Calculated properties

## Sn2NiInPd [P3m1, No. 156], on the lattice of PdAuNiSn2
HSE06 results
DOS within ~0.2 eV of EF: 0.332 states/eV per atom

## Sn2SSe [I41/amd, No. 141], at 2 GPa
vdW-DF2 results
calculated bandgap: 0.00 eV

## D019 Co3Mo
r2SCAN-L results
remark: doubtful: it includes the strain energy of another functional's geometry
formation energy from the elements: 0.00 eV/atom
expt.: formation enthalpy -21.2 kJ/mol (298 K, solid-electrolyte emf data)

## ZnPb2S3 [Cmcm, No. 63]
r2SCAN results
formation energy from the elements: -0.63 eV/atom

## CuPt3Sr2 [R-3m, No. 166]
r2SCAN+SOC results
DOS within ~0.4 eV of EF: 0.447 states/eV per atom

## Ba2AgSi [R3m]
PET-OMAD-S (machine-learned potential) results
lowest Γ-point phonon frequency excluding acoustic modes (imaginary reported as negative): 55.09 cm^-1

## ZnBeI3Br [P1, No. 1]
rVV10 results
formation energy from the elements: -0.93 eV/atom

## IrMoTa2 [Fm-3m, No. 225]
mBEEF results
formation energy from the elements: -0.42 eV/atom

## AuInSn2 [P4/mmm]
r2SCAN results
a-axis length: 3.412 Å
unit-cell parameter c: 8.397 Å
mass density: 9.331 g/cm^3
average nearest-neighbor distance ⟨dNN⟩: 3.102 Å

## AlBN2 [R3m, No. 160], +1.5% uniaxial strain along [0001]
PBEsol results
lowest Γ-point phonon frequency excluding acoustic modes (imaginary reported as negative): 153.6 cm^-1
isotropic average of the lattice thermal conductivity tensor at room temperature: 44.43 W/m·K
κL (⊥ c, 300 K): 50.64 W/m·K
lattice thermal conductivity (κxx + κyy + κzz)/3 at room temperature with one isotope per element: 45.20 W/m·K

## Hf2PtNi [Amm2]
PBEsol results
remark: without LO-TO splitting
maximum zone-center phonon frequency (no LO-TO splitting): 196 cm^-1

## AlZr3C2 MAX phase
TM results
DOS within ~0.4 eV of EF: 0.297 states/eV per atom

## Cu2BeBrCl3 [Cm, No. 8], -0.8% biaxial strain in the (010) plane
r2SCAN results
lowest Γ-point phonon frequency excluding acoustic modes (imaginary reported as negative): 51.85 cm^-1

## La2NiZn [Fm-3m]
PET-OMat-S (machine-learned potential) results
lowest Γ-point phonon frequency excluding acoustic modes (imaginary reported as negative): 34.76 cm^-1

## GaInNa2H4 [Amm2, No. 38], +2.4% uniaxial strain along [001]
SOGGA11 results
remark: doubtful
n_avg (long-wavelength limit, mean over directions): 2.750

## In2PSb [I-42d, No. 122]
PBEsol results
remark: without LO-TO splitting
maximum zone-center phonon frequency (no LO-TO splitting): 307 cm^-1

## AlGa2PN2 [P3m1, No. 156]
PET-OMat-S (machine-learned potential) results
GH: 66.75 GPa
VRH-averaged elastic modulus E: 167.9 GPa
C11: 199.1 GPa
C12: 64.44 GPa
C13: 60.19 GPa
C33: 281.5 GPa

## Nb2NiPt3 [C2]
r2SCAN results
calculated bandgap: 0.00 eV

## AuCrLu2C [P4/mmm, No. 123], at 4 GPa
PBEsol results
remark: without LO-TO splitting
maximum zone-center phonon frequency (no LO-TO splitting): 698 cm^-1

## InMn2P2 [Cmmm, No. 65]
BEEF-vdW results
remark: not the ground state
magnetization M: 0.77 μ_B/atom

## Ge2STe [Cm], +1% biaxial strain in the (001) plane
PET-MAD-S 1.6 (machine-learned potential) results
remark: doubtful: it relaxed to a cell whose proportions differ from the given one's by over 8%
strain energy: 0.739 meV atom⁻¹
average in-plane stress (σxx + σyy)/2 (tensile > 0): 0.453 GPa

## Sn2RuMn5Sc4 [C2/m, No. 12]
HISS results
remark: doubtful: it includes the strain energy of another functional's geometry
alloy formation enthalpy from the P-3m1 parent compounds Sc2Ru3Sn and Sc2Mn3Sn: 13.06 meV atom⁻¹

## AuBa2 [Cmce, No. 64]
PBEsol results
V/N: 47.4 Å³/atom

## Sc4ZnCdO8 [F-43m, No. 216], on the lattice of CdZnIn4O8
HSE06 results
calculated bandgap: 4.45 eV